Calculated properties

Na2Zn3(SeO3)4 [C2/c], on the r2SCAN structure / G0W0@r²SCAN, plus r²SCAN's shift by spin-orbit coupling / calculated least direct gap 6.44 eV
Pb3BiV3O12 [Cc], on the r2SCAN structure / r²SCANh / calculated least direct gap 3.69 eV
pyrite iron disulphide, on the r2SCAN structure / B3LYP / calculated least direct gap 2.64 eV
ZnSc2S4 [Fd-3m], on the r2SCAN structure / DD-r²SCANH with spin-orbit coupling / calculated least direct gap 1.82 eV; vs experiment: band gap 2.1 eV (spinel)
wurtzite zinc(II) oxide [P6_3mc], on the r2SCAN structure / r²SCAN0 / calculated least direct gap 3.53 eV; vs experiment: band gap 3.35 eV (wurtzite, 300 K, direct)
Tl2Hg3Se4 [C2/c] / r²SCANh / calculated least direct gap 2.20 eV; vs experiment: optical gap 1.57 eV (at an unstated temperature)
Sr2CuO2Br2 [I4/mmm] / HSEsol / calculated least direct gap 3.25 eV
wadeite-type potassium tetrasilicate / AM05 / calculated least direct gap 5.12 eV
HgCl2 [Pnma], on the r2SCAN+rVV10 structure / LAK / calculated least direct gap 3.39 eV; vs experiment: band gap 4.4 eV
pyrite-type osmium diselenide / HSE06, corrected for spin-orbit coupling / calculated least direct gap 0.61 eV
La4Cu6MnS10 [P-1] / LAK / calculated least direct gap 1.95 eV
Ba5Ta4O15 [P-3m1], on the r2SCAN structure / QSGW / calculated least direct gap 6.15 eV
Ba3MgNb2O9 [P-3m1] / HSE06+D3 / calculated least direct gap 4.63 eV
γ-trisilicon tetranitride [Fd-3m] / r²SCANh / calculated least direct gap 4.83 eV; vs experiment: band gap 4.8 eV (c (cubic))
jalpaite Ag3CuS2 / HSE06+D3 / calculated least direct gap 0.80 eV; vs experiment: optical gap 1.05 eV (at room temperature, by diffuse reflectance, on a powder)
monoclinic Berthollet's salt / r²SCANh / calculated least direct gap 6.94 eV; vs experiment: band gap 8.0 eV (reflection and photoemission yield spectra)
zircon-type yttrium orthoarsenate [I4_1/amd], on the r2SCAN structure / G0W0@r²SCAN / calculated least direct gap 7.19 eV
permingeatite (Cu3SbSe4) / HSE06+D3 / calculated least direct gap 0.31 eV; vs experiment: band gap 0.31 eV (300 K, reported gaps scatter widely, probably defects, absorption)
KInS2 [C2/c], on the r2SCAN+rVV10 structure / PBE0 / calculated least direct gap 3.93 eV
orthorhombic bismuth orthotantalate, on the r2SCAN structure / DD-r²SCANH with spin-orbit coupling / calculated least direct gap 4.72 eV; vs experiment: BiTaO4 (P-1): band gap 2.77 eV (powder, UV-visible diffuse reflectance)
Ca4GdO(BO3)3 (gadolinium calcium oxoborate) [Cm] / HSE06+D3 / calculated least direct gap 6.30 eV
cubic disodium tungstate / PBE+D3 / calculated least direct gap 5.10 eV
β-NaFeO2-type lithium indium sulfide / B3LYP / calculated least direct gap 3.47 eV; vs experiment: band gap 3.56 eV (298 K)
MoF5 (molybdenum(V) fluoride) [C2/m] / PBE0 (remark: it relaxed far from the starting structure) / calculated least direct gap 3.38 eV